Calculated properties

cubic ZrO2 [Fm-3m] by r²SCAN => minimum optical phonon frequency ω_min at the Γ point (imaginary modes negative) 244.4 cm^-1
Ca2ZrSnO6 [Pmm2, #25] by PBEsol => electron band mass 0.40 m_e
VRuCu2 [P4/mmm, #123] by r2SCAN+SOC => density of electronic states g(E) within roughly 0.2 eV on either side of the Fermi level 0.419 states/eV per atom, maximum site-projected spin moment 1.144 μB, magnitude of the largest atomic orbital magnetic moment 0.021 μB
ordered Cr3Sn0.5Si0.5 [P-3, #147] by PET-OMat-S (machine-learned potential) => volume 12.6 Å3/atom
PtRh3Al4 [Im-3m, #229] by PBEsol => formation energy -1.04 eV/atom
Pt2NiZn [I4/mmm], no spin by r²SCAN (remark: doubtful: the average over energy may be far from the value at the Fermi level itself, and can even change the other way) => density of electronic states g(E) within roughly 0.4 eV on either side of the Fermi level 1.132 states/eV per atom
NaSbO3 [Cmcm, #63] by HSE06@PBE => computed E_gap 2.52 eV; vs experimental value: NaSbO3 (ilmenite, R-3): band gap 3.6 eV
In6GaAlN8 [P3m1, #156] by PET-OMat-S (machine-learned potential) => volume 14.7 Å3/atom
InTe2 [P-3m1, #164] by r2SCAN+D3(BJ) => volume 29.8 Å3/atom
ScHfN [P-6m2, #187], under 10 GPa pressure by PBEsol => density of electronic states g(E) within roughly 0.2 eV on either side of the Fermi level 0.352 states/eV per atom
Co21NiPt2 [Immm, #71], under 3 GPa pressure by PBEsol => magnetic moment per atom 1.48 μB per atom
1T-TiS2 by vdW-DF2 => bulk modulus B0 36 GPa; vs experimental value: bulk modulus 45.9 GPa (by x-ray diffraction under pressure)
FeCo4Pt6Rh [Pmm2] by r²SCAN => density of electronic states g(E) within roughly 0.4 eV on either side of the Fermi level 0.812 states/eV per atom, spin polarization near EF -47.34 %, maximum site-projected spin moment 3.278 μB
InGa6N7 [R3m, #160] by PET-OMAD-S+D3(BJ) (machine-learned potential) => volume 11.7 Å3/atom
Zr4AuAsO2 [P-6m2, #187] by MACE-MPA-0 (machine-learned potential) => modulus of rigidity (Hill average) 45.66 GPa, modulus of elasticity (Hill average) 125.2 GPa, elastic stiffness constant C11 196.0 GPa, elastic stiffness constant C12 133.8 GPa, elastic stiffness constant C13 142.2 GPa, elastic stiffness constant C33 236.1 GPa
triple perovskite Ba3CoNb2O9, +6.75% shear deformation between [0001] and [11-20] by AM05 => magnetic moment per atom 0.20 μB per atom; vs experimental value: unstrained Ba3CoNb2O9 (P-3m1): saturation moment per atom 0.14 μB (powder, in a saturating field, 0.64 K, high-field VSM)
CaLaCo4As4 [P4/mmm, #123] by HSE12 => density of electronic states g(E) within roughly 0.2 eV on either side of the Fermi level 0.227 states/eV per atom, spin polarization near EF 2.74 %, maximum site-projected spin moment 1.958 μB
Ag3Rh3Cu6Al4 [Cm, #8] by r²SCAN => bulk modulus B0 151 GPa
Al5HfN6 [C2/m] by r²SCAN => volume 8.9 Å3/atom
C5H4O3 [P21/c, #14], under 6 GPa pressure by DD-PBE0 => computed E_gap 5.60 eV
C14H14N4O4 [P-1, #2] by PET-MAD-S 1.6+D3(BJ) (machine-learned potential) => volume 9.2 Å3/atom; vs experimental value: volume 9.93 Å³/atom (298 K, diffraction)
Ca2CrVO6 [C2/m, #12] by r²SCAN => density ρ 4.330 g/cc, average distance from each atom to its closest neighbor 1.973 Å, lattice parameter a 9.199 Å, length of lattice vector b 5.326 Å, unit-cell parameter c 5.368 Å, cell angle beta (conventional cell) 125.5 deg
Au2SnSe2Te [Cmc21, #36], under 0.5 GPa pressure by PBEsol => lattice parameter a 12.66 Å, length of lattice vector b 7.389 Å, unit-cell parameter c 7.128 Å, density ρ 7.949 g/cc, average distance from each atom to its closest neighbor 2.552 Å, ⟨dNN⟩ (Au site, 4-fold coordination) 2.618 Å
Ba4AsS3 [Pm-3m, #221] by rMS-RPBEl => density of electronic states g(E) within roughly 0.2 eV on either side of the Fermi level 0.545 states/eV per atom
SrMgF4 [I41/a, #88] by PBEsol => density ρ 3.705 g/cc, average distance from each atom to its closest neighbor 2.002 Å, lattice parameter a 5.421 Å, unit-cell parameter c 11.46 Å, ⟨dNN⟩ (Mg site, 4-fold coordination) 1.909 Å; vs experimental value: SrMgF4 (Cmcm): density 3.9 g/cm³ (X-ray density, X-ray powder diffraction)
Ti4NiRh [P4/mmm, #123] by PBEsol => formation energy -0.46 eV/atom
Ti6CoBi [Pm-3, #200], under 6 GPa pressure by PBEsol (remark: doubtful: the average over energy may be far from the value at the Fermi level itself, and can even change the other way) => density of electronic states g(E) within roughly 0.2 eV on either side of the Fermi level 1.140 states/eV per atom
rocksalt SnSe [Fm-3m, #225], initial structure: rock salt by rev-vdW-DF2 => bulk modulus B0 52 GPa; vs experimental value: SnSe (alpha-SnSe, GeS type, orthorhombic Pnma): bulk modulus 31.1 GPa (synchrotron powder XRD in DAC)
La3TiAl2O9 [P-3m1], at 6 GPa by r²SCAN => density of electronic states g(E) within roughly 0.4 eV on either side of the Fermi level 0.234 states/eV per atom, spin polarization near EF 80.12 %, maximum site-projected spin moment 0.693 μB
Sc2Ru3Co [R-3m, #166], [0001] axis strained uniaxially by -1% by WC => density of electronic states g(E) within roughly 0.2 eV on either side of the Fermi level 0.913 states/eV per atom, spin polarization near EF -22.77 %, maximum site-projected spin moment 0.652 μB
Cs6H2ClF3 [Cm] by PBEsol => bulk modulus B0 16 GPa
ZrNbSe2Te2 [P-3m1, #164] by r2SCAN+rVV10 => density ρ 6.337 g/cc, average distance from each atom to its closest neighbor 2.758 Å, lattice parameter a 3.717 Å, unit-cell parameter c 13.08 Å, ⟨dNN⟩ (Nb site, 6-fold coordination) 2.648 Å